Calculated properties

We ran optB88-vdW on a sheet of HfZrSb2ICl and found that its WF is 4.68 eV.
We ran optB88-vdW on GeSb2Te4 in I-4m2 (remark: doubtful: it includes the strain energy of another functional's geometry) and found that its enthalpy of formation is 0.00 eV atom⁻¹. In the lab, GeSb2Te4 (phase not stated) shows a formation enthalpy of -92 kJ/mol, or -0.136 eV/atom.
We ran DFT-LDA on AuInSe2 in I4/mcm and found that its average volume per atom is 21.2 Å^3/atom.
When O2Ti in P3221 is calculated with PBE+U, the lowest optical phonon frequency at Γ (imaginary shown as negative) is -26.91 cm⁻¹.
When PbSi2CGe2 in Cm is calculated with PET-OMAD-S (machine-learned potential), the polycrystalline shear modulus in the Voigt-Reuss-Hill approximation is 24.63 GPa, the Hill-averaged Young's modulus is 66.60 GPa, the Poisson's ratio (Voigt–Reuss–Hill average) is 0.352, the polycrystalline longitudinal sound velocity is 4.233 km/s, the polycrystalline shear wave velocity is 2.023 km/s and the θ_D from elastic constants is 252.3 K.
We ran DFT (PBE) on BiCa4OSb in I4mm and found that its electron effective mass m* is 0.23 m_e.
When HfO4Si in P-421m is calculated with SevenNet-0 (machine-learned potential), the average volume per atom is 10.3 Å^3/atom. In experiments on HfO4Si (I41/amd), the volume is 10.73 Å³/atom (diffraction).
When Cd5HgS6 in Cm is calculated with DFT (r2SCAN), the length of lattice vector a is 7.216 Å, the unit-cell parameter b is 12.50 Å, the lattice parameter c is 7.216 Å, the crystal density is 5.168 g cm⁻³, the average nearest-neighbor distance ⟨d_NN⟩ is 2.548 Å and the conventional unit cell angle β is 109.5 deg.
When BCo3Li2 in P4332 is calculated with DFT (PBE), the magnetic moment is 0.48 μ_B/atom.
When KNa3MnO4 in P-1 is calculated with DFT (r2SCAN), the magnetic moment is 0.33 μ_B/atom.
When Ge9Si in R3m (+2.4% equibiaxial strain in (0001)) is calculated with DFT-LDA, the (0001) out-of-plane strain is -0.961 %.
We ran TPSS on Ge6SiSn3 in R3m (-1% equibiaxial strain in (0001)) and found that its computed energy band gap is 0.00 eV.
When Al2CoNi in P4/mmm is calculated with DFT (PBE), the magnetic moment is 0.14 μ_B/atom.
When O6Sb2W in Aea2 (-3% equibiaxial strain in (001), other strain components zero) is calculated with MACE-MPA-0+D3(BJ) (machine-learned potential) (remark: doubtful: it relaxed to a cell whose proportions differ from the given one's by over 8%), the E(ε) − E(0) is 17.09 meV atom⁻¹ and the mean in-plane stress σ_∥ (positive = tensile) is -6.976 GPa.
We ran SevenNet-0 (machine-learned potential) on H2TiZr in Pmmm (under uniaxial strain of +2% in the [010] direction) and found that its average volume per atom is 11.6 Å^3/atom.
We ran DFT (PBE) on La4SSe3 in Pm-3m and found that its crystal density is 6.171 g cm⁻³, its average nearest-neighbor distance ⟨d_NN⟩ is 3.027 Å, its length of lattice vector a is 6.054 Å and its average of the 6 shortest interatomic distances from the La site is 3.027 Å.
When AsGa3P2 in P3m1 is calculated with GFN1-xTB (tight binding), the stiffness matrix element C44 is 32.20 GPa.
When O4TaV in I41md (+2% equibiaxial strain in (001), other strain components zero) is calculated with DFT-LDA, the magnetic moment is 0.33 μ_B/atom.
We ran PBE+D3(BJ) on MoSSe in P63mc (under uniaxial strain of +0.8% in the [1-100] direction) (remark: without LO-TO splitting) and found that its top zone-centre optical mode is 436 cm⁻¹. When MoSSe (P3m1) is measured, the highest zone-centre phonon is 442 cm⁻¹ (film, 1 layer, 10 K, Raman).
When a nanosheet of S4VZr is calculated with DFT (PBEsol), the N(E) within ~0.2 eV of E_F is 0.536 states/eV per atom, the spin polarization around the Fermi energy is 69.49 % and the max. atomic spin moment m_s is 0.804 μ_B.
We ran MACE-MPA-0 (machine-learned potential) on F6K3Mo in Fm-3m and found that its average volume per atom is 19.6 Å^3/atom.
We ran DFT (PBEsol) on a nanosheet of SSeW (both in-plane lattice constants changed by +1.6%) (remark: doubtful) and found that its ionization potential (IP) is 5.24 eV.
We ran DFT (PBEsol) on Al2BN4Sc in P-42m and found that its average volume per atom is 10.1 Å^3/atom.
When wurtzite CdS in P63mc is calculated with DFT (r2SCAN), the average volume per atom is 25.5 Å^3/atom. In the lab, it shows a volume of 25.12 Å³/atom (diffraction).